First-principles data

HSEsol+SOC gives NiAs-type AlAs (P63/mmc) an electronic density of states near the Fermi level (within about 0.2 eV) of 0.138 states/eV per atom.
PBEsol gives Al₃NiLu₃Ge₂ (P-62m) (in the unit cell of Y₃NiAl₃Ge₂) an electronic density of states near the Fermi level (within about 0.2 eV) of 0.470 states/eV per atom.
PBEsol predicts that B₂Al₅As₄Sb₃ (R3m) has an enthalpy of formation of 0.0 eV per atom.
EV93 gives C₇H₈S (P2₁) a me* of 1.78 m0.
r²SCAN gives TiCu₂Tl₂Se₄ (C2/m) a density ρ of 7.369 g/cm3, a mean nearest-neighbor separation of 2.618 Å, a unit-cell edge length a of 14.23 Å, a lattice constant b of 3.817 Å, a unit cell dimension c of 7.881 Å and an interaxial angle β in the conventional cell of 108.7 °.
PBEsol predicts that otavite (CdCO3) (R-3c) (remark: without LO-TO splitting) has a top zone-centre optical mode of 1389 cm^-1. When it is measured, the highest zone-centre phonon is 1393 cm⁻¹ (powder, Raman at ambient conditions).
r²SCAN gives Ga₂GeO (I-42d) an enthalpy of formation of -0.6 eV per atom.
PBEsol predicts that Fe₃Ta₂Hf (P4/mmm) (in the unit cell of NbTa₂Fe₃) has an incompressibility of 239 GPa.